DFT results

| compound | symmetry | system | functional | remark | result | measured |
|---|---|---|---|---|---|---|
| rhombohedral YCuOSe | #160 | - | MACE-MPA-0 (machine-learned potential) | - | volume 18 Å³ per atom | - |
| trigonal In4Ga2P3Sb3 | #156 | - | PET-OMAD-S (machine-learned potential) | - | lowest optical phonon at the zone centre (negative if imaginary) 25.65 cm⁻¹ | - |
| trigonal Ge2In2Te5 | #164 | - | MS2 | doubtful | density of states within about 0.2 eV of the Fermi level 0.168 states/eV per atom | - |
| Sb2SSeI2 | - | sheet, -3% biaxial strain in its plane | r2SCAN+D3(BJ) | - | ionization potential 6.2 eV | - |
| hexagonal lanthanum(III) oxide | #164 | [0001] axis strained uniaxially by -2% | DFT (PBE) | doubtful | mean electron mass 1.43 electron masses | - |
| rhombohedral IrPt | #166 | ε_biax = +1.5% in the (10-10) plane | MACE-MPA-0 (machine-learned potential) | - | lowest optical phonon at the zone centre (negative if imaginary) 79.29 cm⁻¹ | - |
| cubic strontium tin oxide | #221 | at 20 GPa | MACE-MPA-0 (machine-learned potential) | - | volume 12 Å³ per atom | SrSnO3 (Pnma) at ambient pressure: volume = 13.07 Å³/atom (diffraction) |
| cubic MoCo2 | #227 | - | EAM (force field) | - | shear modulus (Hill average) 70.09 GPa; Young's modulus (Hill average) 185.7 GPa; elastic constant C11 247.9 GPa; elastic constant C12 140.2 GPa; elastic constant C44 83.63 GPa; Poisson's ratio (Hill average) 0.324 | - |
| tetragonal Cu3Ag3Sn2 | #99 | ε_biax = -3% in the (001) plane | DFT (r2SCAN) | - | strain normal to the (001) plane 5.122 % | - |
| tetragonal HfNiAl2 | #139 | at 4.5 GPa | RPBE | - | volume 15 Å³ per atom | - |
| tetragonal InBP2 | #115 | - | DFT (PBEsol) | - | bulk modulus 101 GPa | - |
| tetragonal lanthanum oxytelluride | #139 | ε_biax = +1% in the (001) plane | PET-OMat-S (machine-learned potential) | - | energy relative to the unstrained cell 2.499 meV/atom; mean in-plane stress, positive in tension 1.892 GPa | - |
| hexagonal PtPd3 | #187 | at 2 GPa | optB88-vdW | doubtful | density of states at the Fermi level 2.133 states/eV per atom | - |
| NbReS4 | - | sheet | DFT (PBE) | - | ionization potential 5.7 eV | - |
| SnPt2Te6 | - | 2D sheet | DFT (PBE) | - | electron affinity 4.3 eV | - |
| rhombohedral MgZn4O5 | #160 | - | SevenNet-0 (machine-learned potential) | - | elastic constant C44 33.16 GPa; Poisson's ratio (Hill average) 0.361; longitudinal speed of sound in a polycrystal 6.016 km/s; transverse speed of sound in a polycrystal 2.804 km/s; elastic Debye temperature 406.2 K | - |
| trigonal PbCdS2 | #156 | at 3 GPa | DFT (r2SCAN) | - | change in volume -6.130 % | - |
| rhombohedral CaHfO2F2 | #160 | -2.4% strain along [11-20], no Poisson relaxation | PET-OMAD-S (machine-learned potential) | - | energy relative to the unstrained cell 5.205 meV/atom; uniaxial stress, positive in tension -5.987 GPa | - |
| hexagonal Co4SnGe | #187 | - | DFT (LDA) | doubtful: it includes the strain energy of another functional's geometry | energy of formation 0.0 eV per atom | - |
| tetragonal Rh3PtNi2Al6 | #99 | - | AM05 | - | energy of formation -0.9 eV per atom | - |
| Ti4Si3Ge | Pmmm | +1% biaxial strain in the (010) plane | DFT (PBEsol) | doubtful | energy relative to the unstrained cell 1.744 meV/atom | - |
| perovskite caesium calcium fluoride | - | ε_biax = +1% in the (001) plane | DFT (LDA) | - | calculated smallest direct gap 6.501 eV | - |
| α-NiS | P63/mmc | +2.4% biaxial strain in the (0001) plane | DFT (PBEsol) | - | volume 13 Å³ per atom | unstrained NiS (P63/mmc): volume = 13.71 Å³/atom (300 K, diffraction) |
| tetragonal Al4P3As | #115 | - | SevenNet-l3i5 (machine-learned potential) | - | elastic constant C44 53.00 GPa; Poisson's ratio (Hill average) 0.296; Vickers hardness (empirical estimate) 5.902 GPa; longitudinal speed of sound in a polycrystal 7.103 km/s; transverse speed of sound in a polycrystal 3.822 km/s; elastic Debye temperature 457.6 K | - |